Simulation summary

hcp Sc [P63/mmc] was studied in r2SCAN, where its volume per atom equals 24.9 A^3/atom. Measurements on it find a volume of 25.00 Å³/atom (diffraction). Within PET-MAD-S 1.6 (machine-learned potential), ScIrSi3 [I4mm] is found to have a lowest zone-center optical phonon frequency (negative if imaginary) of 108.7 1/cm. Within vdW-DF-cx, cubic K2NaRhF6 [No. 225] is found to have a hole conductivity effective mass (directional harmonic mean) of 6.022 m_e. InBPSb [R3m] (-1.5% biaxial strain in the (0001) plane) was studied in HSE06@PBE, where its computed band gap equals 0.84 eV. ZB gallium monoarsenide (under +1.5% shear between [110] and [001]) was studied in PBEsol, where its lowest zone-center optical phonon frequency (negative if imaginary) equals 265.6 1/cm, its average lattice thermal conductivity at room temperature equals 36.01 W m⁻¹ K⁻¹ and its average κL at room temperature (isotopically pure) equals 36.74 W m⁻¹ K⁻¹. Experiment gives unstrained GaAs (F-43m) a thermal conductivity of 0.44 W/(cm K). MgCu2-type ZrW2 (+1% (110) biaxial strain, out-of-plane dimension fixed) was studied in EAM (force field), where its strain energy equals 5.695 meV/atom and its avg. in-plane stress (+ = tension) equals 4.807 GPa. cubic HfNiGe [No. 216] was studied in WC, where its lowest zone-center optical phonon frequency (negative if imaginary) equals 198.3 1/cm. sphalerite zinc monoselenide ((001) plane strained biaxially by +1.6%) was studied in PBE, where its volume per atom equals 23.9 A^3/atom. In experiments on unstrained ZnSe (F-43m), the volume is 22.76 Å³/atom (diffraction). Within MACE-MPA-0 (machine-learned potential), TiMoN [R3m] (on the lattice of TiMoC) (remark: without LO-TO splitting) is found to have a highest optical phonon frequency at Γ of 454 1/cm. Within HSE06@PBE, tetragonal Al3PAs2 [No. 119] is found to have a computed band gap of 2.13 eV. Within PBEsol, 3R-copper(I) gallium oxide (+3.6% strain applied along the [0001] axis) is found to have a strain energy of 17.82 meV/atom and a uniaxial normal stress (compression negative) of 14.69 GPa. Within PBEsol, Cu3Au-type ScPt3 is found to have a mean density of states in a window of roughly ±0.2 eV centred on EF of 0.661 states/eV per atom, an average band velocity magnitude at EF of 3.979 10⁵ m/s, an isotropic shear modulus μ (Hill approximation) of 109.0 GPa, a Hill Young's modulus EH of 282.2 GPa, an elastic stiffness constant C11 of 335.1 GPa and an elastic stiffness constant C12 of 175.8 GPa. Within PBEsol, Cs3NaI4 [Pm-3m] is found to have a transverse elastic wave velocity in the polycrystal of 1.129 km s⁻¹ and a θD from the mean sound velocity of 100.8 K. Within PBE, hexagonal HfZrN2 [No. 187] (remark: doubtful) is found to have an average band velocity magnitude at EF of 4.630 10⁵ m/s. hexagonal GaBNAs [No. 187] ((0001) plane strained biaxially by -1%) was studied in PET-OMAD-S+D3(BJ) (machine-learned potential), where its strain energy equals 5.132 meV/atom and its avg. in-plane stress (+ = tension) equals -5.594 GPa. CsCl-type LaZn was studied in LDA (VWN), where its mean density of states in a window of roughly ±0.2 eV centred on EF equals 1.074 states/eV per atom and its average band velocity magnitude at EF equals 3.978 10⁵ m/s. hexagonal ZrTaN2 [No. 187] was studied in r2SCAN, where its volume per atom equals 11.2 A^3/atom. Within PBEsol on HSE06 bands + SOC, Sc2GaN3 [I4/mmm] is found to have a basal-plane hole mobility at room temperature of 199.3 cm²/(V s), a μh,c (300 K) of 96.42 cm²/(V s), a μh along the stress axis at room temperature of 96.42 cm²/(V s) and a μp (⊥ stress, avg., 300 K) of 199.3 cm²/(V s). Within PBEsol, monoclinic Cd4Te3S [No. 8] is found to have a longitudinal wave velocity of the polycrystalline aggregate of 3.343 km s⁻¹, a transverse elastic wave velocity in the polycrystal of 1.576 km s⁻¹ and a θD from the mean sound velocity of 166.9 K. Ta2Re3 [R-3m] was studied in r2SCAN (remark: without LO-TO splitting), where its highest optical phonon frequency at Γ equals 201 1/cm. Within PBEsol, tetragonal IrPd [No. 123] is found to have a volume per atom of 14.2 A^3/atom. Within PBEsol, YMgGe [P63/mmc] is found to have a formation energy from the elements of -0.58 eV atom⁻¹. Within LDA, rock-salt tantalum(IV) carbide [No. 225] (under an applied pressure of 8 GPa) is found to have a mean density of states in a window of roughly ±0.2 eV centred on EF of 0.294 states/eV per atom and an average band velocity magnitude at EF of 10.12 10⁵ m/s. orthorhombic GaAlNP [No. 25] was studied in PET-MAD-S 1.6 (machine-learned potential) (remark: without LO-TO splitting), where its highest optical phonon frequency at Γ equals 576 1/cm. Within PBEsol, CsCl-type MgAg is found to have a mass per unit volume of 6.223 g/cm³, a nearest-neighbor distance averaged over all atoms of 2.840 Å, a unit cell dimension a of 3.279 Å and an average of the 8 shortest interatomic distances from the Mg site of 2.840 Å. Measurements on MgAg (Pm-3m) find a density of 6.033 g/cm³ (beta', single crystal, 300 K) and a = 3.313 Å (295 K). cubic B4AsN3 [No. 215] was studied in HSE06+D3(BJ), where its computed band gap equals 1.54 eV. Hf2Au [I4/mmm] (+2.4% biaxial strain in the (001) plane) was studied in r2SCAN, where its (ρλ)_ab equals 19.85 10⁻¹⁶ Ω m², its c-axis resistivity–mean free path product equals 33.45 10⁻¹⁶ Ω m², its strain energy equals 11.02 meV/atom and its avg. in-plane stress (+ = tension) equals 3.418 GPa. Within r2SCAN, shandite-type Ni3Sn2S2 (+2.4% strain applied along the [0001] axis) is found to have a volume per atom of 16.4 A^3/atom. In experiments on unstrained Ni3Sn2S2 (R-3m), the volume is 16.19 Å³/atom (diffraction). rutile tin(IV) oxide [No. 136] ((001) plane strained biaxially by -1%) was studied in rigid-ion Morse (force field), where its strain energy equals 3.070 meV/atom and its avg. in-plane stress (+ = tension) equals -4.186 GPa. Within LDA, L12 ZrIr3 [Pm-3m] is found to have a volume per atom of 15.1 A^3/atom. Experiment gives it a volume of 15.29 Å³/atom (diffraction). Within LDA, B1 rubidium fluoride (under an applied pressure of 2 GPa) is found to have a volume per atom of 19.6 A^3/atom. As measured, RbF (Fm-3m) at ambient pressure has a volume of 22.43 Å³/atom (diffraction). vacancy-ordered double perovskite Rb2WCl6 was studied in PBEsol, where its K0 equals 15 GPa.